PdCo2PtIn2 (space group P3m1) by PBEsol => cell volume per atom 15.0 Å^3/atom
Sr2ZrPbO6 (space group P21/c) by PBEsol => cell volume per atom 14.1 Å^3/atom
θ-tantalum(III) nitride, -1.2% biaxial strain in the (10-10) plane by r2SCAN => cell volume per atom 10.6 Å^3/atom; vs measured: unstrained TaN (P-6m2): volume 10.78 Å³/atom (diffraction)
Ge1 Hg1 Te1 (space group P3m1) by r2SCAN+rVV10 => cell volume per atom 27.0 Å^3/atom
Ti6Si2BC (space group C2/m) by PBEsol => cell volume per atom 13.6 Å^3/atom
C2 Ge3 Pb2 Si3 (space group R3m) by PBEsol => cell volume per atom 19.3 Å^3/atom
Cd3 Hg1 S2 Te2 (space group R3m) by r2SCAN => cell volume per atom 30.2 Å^3/atom
Au1 Hf1 Ir1 (space group Cmcm) by OFR2 => cell volume per atom 17.3 Å^3/atom
SnPt2Se6 (space group C2/m), -1% uniaxial strain along [010] by r2SCAN+D3(BJ) => cell volume per atom 23.3 Å^3/atom
Co5 Ti1 (space group Cm), -0.75% biaxial strain in the (010) plane by MACE-MPA-0 (machine-learned potential) => cell volume per atom 11.5 Å^3/atom
Ta2Au9Ni (space group P4/mmm) by PBEsol => cell volume per atom 16.7 Å^3/atom
monoclinic benzene (C₆H₆), -1.5% biaxial strain in the (001) plane by r2SCAN+D3(BJ) => cell volume per atom 9.0 Å^3/atom; vs measured: unstrained C6H6 (P21/c): volume 8.37 Å³/atom (120 K, diffraction)
C₃H₅AuClN (space group P2₁/m), at 1 GPa by HSE06+D3(BJ) => cell volume per atom 11.4 Å^3/atom
WMoIr2Co4 (space group Amm2) by HSE06 (remark: doubtful) => cell volume per atom 13.1 Å^3/atom
USi2 (space group Cmmm) by PET-OMat-S (machine-learned potential) => cell volume per atom 16.5 Å^3/atom; vs measured: USi2 (P6/mmm): volume 20.08 Å³/atom (diffraction)
O6 Pb1 Sn1 Ti2 (space group Fm3̄m), at 8 GPa by PBEsol => cell volume per atom 11.5 Å^3/atom